DFT results

Within HSE, Cs₂KReO₄ (I-4) is found to have a computed direct band gap of 3.16 eV, a computed band-gap energy (incl. SOC) of 2.92 eV and a computed min. direct gap (incl. SOC) of 3.16 eV.
Within HSE, NaCuHf₂Se₅ (Cmcm) is found to have a computed direct band gap of 1.30 eV, a computed band-gap energy (incl. SOC) of 1.19 eV and a computed min. direct gap (incl. SOC) of 1.22 eV.
Within HSE, Pb₈O₅(AsO₄)₂ (C2/m) is found to have a computed direct band gap of 3.35 eV, a computed band-gap energy (incl. SOC) of 3.01 eV and a computed min. direct gap (incl. SOC) of 3.21 eV.
(NH₄)₂SrFe(CN)₆ (P2₁/c) was studied in HSE, where its computed direct band gap equals 5.96 eV and its computed band-gap energy (incl. SOC) equals 5.90 eV.
Cd₃TeS₂ (Fdd2) was studied in HSE, where its computed direct band gap equals 1.67 eV, its computed band-gap energy (incl. SOC) equals 1.56 eV and its computed min. direct gap (incl. SOC) equals 1.56 eV.
Within GW (G₀W₀@r2SCAN), cotunnite-type BaF₂ is found to have a computed direct band gap of 10.93 eV, a quasi-particle pole strength at the valence band top of 0.79, a quasiparticle renormalization factor Z at the CBM of 0.88, a computed band-gap energy (incl. SOC) of 10.90 eV and a computed min. direct gap (incl. SOC) of 10.90 eV. In the lab, BaF2 (Fm-3m) shows a smallest direct gap of 11.0 eV (far-UV reflectance) and a band gap of 10.5 eV.
Na₂GaCrO₄ (P2/m) was studied in HSE, where its computed direct band gap equals 4.99 eV.
Within HSE, SrSO₄ (Cmcm) is found to have a computed direct band gap of 8.05 eV and a computed band-gap energy (incl. SOC) of 7.72 eV.